Simulation summary

At the PBEsol level, Ba2Ca3Ge (space group No. 166) shows an elastic stiffness c44 of 11.22 GPa, an isotropic Poisson ratio (VRH) of 0.340, a longitudinal wave speed c_L in a polycrystal of 2.836 km s⁻¹, a polycrystalline transverse sound velocity of 1.397 km s⁻¹ and a Θ_D (elastic) of 139.0 K.

At the PBEsol level, Ag2BiGaTe4 (space group No. 82) shows an elastic stiffness c44 of -0.50 GPa.

According to PBEsol, B5P3Sb2 (space group No. 160) has an elastic stiffness c44 of 101.8 GPa, an isotropic Poisson ratio (VRH) of 0.182, a hardness (Vickers, empirical estimate) of 16.36 GPa, a longitudinal wave speed c_L in a polycrystal of 7.757 km s⁻¹, a polycrystalline transverse sound velocity of 4.834 km s⁻¹ and a Θ_D (elastic) of 658.2 K.

According to HSE06, RuPtGaAl (space group F-43m) has an elastic stiffness c44 of 105.2 GPa, an isotropic Poisson ratio (VRH) of 0.323, a longitudinal wave speed c_L in a polycrystal of 5.356 km s⁻¹, a polycrystalline transverse sound velocity of 2.738 km s⁻¹ and a Θ_D (elastic) of 382.0 K.

According to PBEsol, ordered PbS0.8Te0.2 (space group No. 156) has an elastic stiffness c44 of 6.96 GPa.

At the MACE-MPA-0+D3(BJ) (machine-learned potential) level, ordered ZrS1.5Se0.5 (space group No. 164) shows an elastic stiffness c44 of 7.89 GPa and an isotropic Poisson ratio (VRH) of 0.252.

According to PET-OMat-S (machine-learned potential), YCuOTe (space group P4/nmm) has an elastic stiffness c44 of 13.23 GPa, an isotropic Poisson ratio (VRH) of 0.337, a longitudinal wave speed c_L in a polycrystal of 4.074 km s⁻¹, a polycrystalline transverse sound velocity of 2.022 km s⁻¹ and a Θ_D (elastic) of 253.8 K.

At the MACE-MPA-0 (machine-learned potential) level, LiScSTe (space group No. 156) shows an elastic stiffness c44 of 11.90 GPa and an isotropic Poisson ratio (VRH) of 0.320.

At the MACE-MPA-0 (machine-learned potential) level, ZrPtAg (space group No. 107) shows an elastic stiffness c44 of 65.35 GPa and an isotropic Poisson ratio (VRH) of 0.320.

In experiments on TiO2 (rutile, P42/mnm), the Poisson's ratio is 0.27 (isotropic average), the longitudinal speed of sound is 9400 m/s (average value), the transverse speed of sound is 5.137 km/s (single crystal, 298 K, Hill average from single-crystal constants, ultrasonic pulse) and the Debye temperature is 780.1 K (298 K, from elastic constants, Hill average of single-crystal elastic constants, ultrasonic pulse). According to PBEsol, anatase (titanium dioxide) has an elastic stiffness c44 of 45.51 GPa, an isotropic Poisson ratio (VRH) of 0.363, a longitudinal wave speed c_L in a polycrystal of 8.274 km s⁻¹, a polycrystalline transverse sound velocity of 3.833 km s⁻¹ and a Θ_D (elastic) of 571.9 K.

According to PET-MAD-S 1.6+D3(BJ) (machine-learned potential), AsSCl (space group No. 186) has an elastic stiffness c44 of 11.11 GPa and an isotropic Poisson ratio (VRH) of 0.253.

According to MACE-MPA-0+D3(BJ) (machine-learned potential), YTlSe3 (space group R3m) has an elastic stiffness c44 of 10.46 GPa and an isotropic Poisson ratio (VRH) of 0.336.

Experimentally, TiTaNb (alloy, Im-3m) has a Debye temperature of 222 K (calorimetric, T³ term of normal-state heat capacity). At the PET-OMat-S (machine-learned potential) level, TiTaNb (space group No. 156) shows an elastic stiffness c44 of 36.96 GPa, an isotropic Poisson ratio (VRH) of 0.391, a longitudinal wave speed c_L in a polycrystal of 4.411 km s⁻¹, a polycrystalline transverse sound velocity of 1.863 km s⁻¹ and a Θ_D (elastic) of 239.8 K.

According to PBEsol, Ga4PAs2Sb (space group No. 160) has an elastic stiffness c44 of 35.34 GPa, an isotropic Poisson ratio (VRH) of 0.256, a hardness (Vickers, empirical estimate) of 5.787 GPa, a longitudinal wave speed c_L in a polycrystal of 4.762 km s⁻¹, a polycrystalline transverse sound velocity of 2.727 km s⁻¹ and a Θ_D (elastic) of 315.3 K.

According to PBEsol, MgZrPtAg (space group No. 216) has an elastic stiffness c44 of 52.98 GPa, a direction-averaged ω_p of 4.464 eV, a direction-averaged resistivity scaling figure of merit (ρ_0λ) of 11.44 10⁻¹⁶ Ω m², an isotropic Poisson ratio (VRH) of 0.370, a longitudinal wave speed c_L in a polycrystal of 4.322 km s⁻¹ and a polycrystalline transverse sound velocity of 1.960 km s⁻¹.

At the HSE06 level, ZrCu2Ga (space group No. 225) shows an elastic stiffness c44 of 65.61 GPa, an isotropic Poisson ratio (VRH) of 0.345, a longitudinal wave speed c_L in a polycrystal of 4.941 km s⁻¹, a polycrystalline transverse sound velocity of 2.405 km s⁻¹ and a Θ_D (elastic) of 326.6 K.

At the MACE-MPA-0+D3(BJ) (machine-learned potential) level, CdHgZn5O7 (space group R3m) shows an elastic stiffness c44 of 13.00 GPa, an isotropic Poisson ratio (VRH) of 0.404, a longitudinal wave speed c_L in a polycrystal of 4.699 km s⁻¹, a polycrystalline transverse sound velocity of 1.887 km s⁻¹ and a Θ_D (elastic) of 267.6 K.

At the PET-MAD-S 1.6 (machine-learned potential) level, Au2AgCu (space group No. 123) shows an elastic stiffness c44 of 49.32 GPa, an isotropic Poisson ratio (VRH) of 0.370, a longitudinal wave speed c_L in a polycrystal of 3.288 km s⁻¹, a polycrystalline transverse sound velocity of 1.494 km s⁻¹ and a Θ_D (elastic) of 198.6 K.

At the PET-OMat-S (machine-learned potential) level, LiMoCl6 (space group No. 148) shows an elastic stiffness c44 of 6.97 GPa, an isotropic Poisson ratio (VRH) of 0.244, a longitudinal wave speed c_L in a polycrystal of 2.853 km s⁻¹, a polycrystalline transverse sound velocity of 1.661 km s⁻¹ and a Θ_D (elastic) of 189.2 K.

At the rVV10 level, Na2PtBr6 (space group R-3) shows an elastic stiffness c44 of 10.41 GPa, a maximum phonon frequency at Γ (simulation cell) of 212.9 1/cm and an isotropic Poisson ratio (VRH) of 0.302.

According to SevenNet-l3i5 (machine-learned potential), RbAg2YCl6 (space group No. 148) has an elastic stiffness c44 of 3.81 GPa, an isotropic Poisson ratio (VRH) of 0.367, a longitudinal wave speed c_L in a polycrystal of 2.455 km s⁻¹, a polycrystalline transverse sound velocity of 1.126 km s⁻¹ and a Θ_D (elastic) of 117.7 K.

According to MACE-MPA-0 (machine-learned potential), Sc3HfAl8 (space group P3m1) has an elastic stiffness c44 of 70.21 GPa, an isotropic Poisson ratio (VRH) of 0.228, a longitudinal wave speed c_L in a polycrystal of 7.070 km s⁻¹, a polycrystalline transverse sound velocity of 4.199 km s⁻¹ and a Θ_D (elastic) of 527.5 K.

According to PET-OMat-S (machine-learned potential), Y3Pt2Ga (space group P4/mmm) has an elastic stiffness c44 of 38.99 GPa, an isotropic Poisson ratio (VRH) of 0.332, a longitudinal wave speed c_L in a polycrystal of 3.805 km s⁻¹, a polycrystalline transverse sound velocity of 1.908 km s⁻¹ and a Θ_D (elastic) of 227.5 K.

According to PET-MAD-S 1.6+D3(BJ) (machine-learned potential), AgZn2AlS4 (space group No. 121) has an elastic stiffness c44 of 34.83 GPa, an isotropic Poisson ratio (VRH) of 0.345, a longitudinal wave speed c_L in a polycrystal of 5.116 km s⁻¹, a polycrystalline transverse sound velocity of 2.489 km s⁻¹ and a Θ_D (elastic) of 306.4 K.